Simulation summary

1. ordered Ga$_{0.5}$Al$_{0.5}$N in #156: r2SCAN conduction-band effective mass 0.25 mₑ
2. rhombohedral perovskite CsGeI$_{3}$: r2SCAN cell volume per atom 44.6 Å3/atom; vs measured: volume = 42.79 Å³/atom (293 K, diffraction)
3. ordered Ga$_{0.25}$Al$_{0.75}$N in #121: r2SCAN, averaged at 300 K average effective mass of holes 1.31 mₑ
4. monoclinic Ga$_{2}$O$_{3}$, density: 18, kelvin: 300, masses: electron 0.26 hole 7.56: py-sc-fermi common logarithm of the number of mobile holes per cubic centimetre at 300 K 17.9
5. FeNiLaCaO$_{6}$ in #7: r2SCAN decomposition energy (negative if stable) -7 meV atom⁻¹
6. perovskite KNiF3 in Pm-3m: PBEsol ratio of the intersite electron-transfer energy cost to the hopping-induced orbital broadening 4.95
7. BiK$_{2}$Rb in #225: r2SCAN+rVV10 magnetization M 0.00 μB per atom
8. Zn3BeTe4 in P-43m: r2SCAN magnetization M 0.00 μB per atom
9. POCl2F in Cmc21: r2SCAN+rVV10 magnetization M 0.00 μB per atom
10. MnLiSiO$_{4}$ in #19, ion: Li, by: vacancy, directions: 1: r2SCAN (on a learned potential's structures, which DFT didn't relax again where its forces were small, with any size correction from that potential's own relaxations) E$_{m}$(V_Li) 0.27 eV
11. ordered Mg$_{0.75}$Zn$_{0.25}$O in #221: r2SCAN minimum directional electron effective mass 0.31 mₑ, heaviest principal electron mass 0.31 mₑ, electron DOS mass 0.30 mₑ, energy separation to the next conduction band at the CBM 3.96 eV, smallest splitting between the lowest and next conduction bands near the conduction band minimum 3.91 eV, minimum eigenvalue of the hole effective-mass tensor 0.92 mₑ
12. BiNa$_{2}$K in #225, inversion: 0.34, field: 1.5: Kwant J$_{tunnel}$ 6686.3 kA/cm²
13. cubic AlN in #216: r2SCAN formation energy from the elements -1.61 eV/atom; vs measured: AlN (wurtzite, P63mc): formation enthalpy = -318.4 kJ/mol (300 K)
14. Zn$_{2}$MgO$_{3}$ in #44: r2SCAN electron DOS mass 0.27 mₑ, DOS effective mass m$_{d}$* for holes 2.70 mₑ, ε$_{s}$ 7.6
15. cubic VSrO$_{3}$ in #221: r2SCAN ρ 5.47 g cm⁻³, decomposition energy (negative if stable) -16 meV atom⁻¹, E$_{coh}$ per atom 6.04 eV/atom, D(E$_{F}$) 0.27 per eV per atom
16. half-Heusler CdLiSb: r2SCAN+rVV10 formation energy from the elements -0.45 eV/atom